DFT results

Within SevenNet-l3i5 (machine-learned potential), tetragonal Th3Pb2 (P4/mbm) (remark: without LO-TO splitting) is found to have an ω_max(Γ) of 122 1/cm.
monoclinic K2VF5 (C2/m) was studied in PBE+U, where its lattice parameter along the a axis equals 13.23 angstrom, its lattice parameter b equals 5.888 angstrom, its cell length c equals 7.482 angstrom and its lattice parameter β (conventional cell) equals 117.8 degrees.
La4B2N5 (C2/m) (-0.8% uniaxial strain along [100]) was studied in GGA-PBEsol, where its longest La–X distance (X = first-shell neighbor) equals 2.968 angstrom and its average transverse strain equals 0.223 %.
Within GGA-PBEsol, tetragonal ZrAgGe (I4/mmm) (-0.5% [110] uniaxial strain) is found to have a volume per atom of 17.8 Å^3/atom.
BN (Fmm2) was studied in vdW-DF-cx (remark: doubtful: it includes the strain energy of another functional's geometry), where its formation energy per atom equals -1.34 eV/atom. Experimentally, BN (hexagonal, P63/mmc) has a formation enthalpy of -60.7 kcal/mol (298 K, combustion calorimetry).
orthorhombic HfTiGe2 (Cmmm) was studied in MS2 (remark: doubtful), where its Fermi-surface average of vF equals 4.379 10⁵ m/s.
NiSi2 (Fm-3m) (-4.5% uniaxial strain along [001], other dimensions held) was studied in GGA-PBE, where its N(E) within ~0.2 eV of EF equals 0.287 states/eV per atom, its Fermi-surface average of vF equals 6.581 10⁵ m/s, its E_strained − E_unstrained equals 15.56 meV/atom and its σ_uniaxial (tensile > 0) equals -8.689 GPa.
Mg4CdO5 (Immm) was studied in GGA-PBEsol, where its longest Mg–X distance (X = first-shell neighbor) equals 2.213 angstrom.
Within rev-vdW-DF2, MnVN2Br2 (P-6m2) is found to have a magnetic moment per atom of 0.89 μ_B/atom.
Within PET-OMAD-S+D3(BJ) (machine-learned potential), cubic Cu3AgBr4 (P-43m) (remark: without LO-TO splitting) is found to have an ω_max(Γ) of 188 1/cm.
hexagonal MoRe6Co (P-6m2) (ε_biax = +3% in the (11-20) plane) was studied in GGA-PBE (remark: doubtful: the average over energy may be far from the value at the Fermi level itself, and can even change the other way), where its N(E) within ~0.2 eV of EF equals 0.931 states/eV per atom.
Within GGA-PBE, cubic Ag3Al (Fm-3m) is found to have a N(E) within ~0.2 eV of EF of 0.255 states/eV per atom and a Fermi-surface average of vF of 13.66 10⁵ m/s.
ilmenite-type MgSnO3 (R-3) was studied in DFT-LDA, where its ε(0) equals 9.9. Experimentally, MgSnO3 (phase not stated) has a static permittivity of 33 (ceramic, 293 K, at 1 MHz).
Within GW (G₀W₀@PBE), TiO2 (Fm-3m) (on the lattice of HfO2) is found to have a computed band gap of 1.91 eV. In the lab, unstrained TiO2 (phase not stated) shows a band gap of 2.9 eV.
Within MACE-MPA-0 (machine-learned potential), monoclinic Hf2ZrNbO8 (P2) is found to have a formation energy per atom of -3.37 eV/atom.
Within DFT-LDA, trigonal Co2PtSi6 (P-3m1) (lattice fixed to that of Co2NiSi6) is found to have a N(E) within ~0.2 eV of EF of 0.222 states/eV per atom.
Within GGA-PBE, a sheet of TiZrBi2Br2 is found to have an average nearest-neighbor distance of 2.786 angstrom, a vertical distance between the top and bottom atoms of 4.169 angstrom, a lattice parameter along the a axis of 3.364 angstrom, a lattice parameter b of 6.821 angstrom and an avg. NN distance at the Ti site (8 neighbors) of 2.990 angstrom.
Within r2SCAN meta-GGA, MnFe2Co2 (Fmmm) (remark: doubtful: it includes the strain energy of another functional's geometry) is found to have a formation energy per atom of 0.06 eV/atom.
Within PET-MAD-S 1.6+D3(BJ) (machine-learned potential), trigonal CdHgTe2 (P3m1) (ε_biax = +1% in the (0001) plane) is found to have an E_strained − E_unstrained of 1.595 meV/atom and an avg. in-plane stress (+ = tension) of 0.728 GPa.
Within SevenNet-l3i5 (machine-learned potential), orthorhombic Hf3ZrO8 (Amm2) is found to have a formation energy per atom of -3.45 eV/atom.
cubic CdCr2Te4 (Fd-3m) was studied in HSEsol, where its maximum local spin moment equals 3.207 μ_B.
Within GGA-PBEsol, cubic Ba2RuTaO6 (Fm-3m) (+3% [001] uniaxial strain) is found to have a magnetic moment per atom of 0.10 μ_B/atom.
Within GGA-PBE, ceria (CeO2) (Fm-3m) (remark: without LO-TO splitting) is found to have an ω_max(Γ) of 419 1/cm. Measurements on CeO2 (Fm-3m) find a highest zone-centre phonon of 465 cm⁻¹ (fluorite).
PbCdSe2 (P3m1) was studied in GGA-PBE, where its computed smallest valence-to-conduction band gap at the same k-point equals 1.490 eV.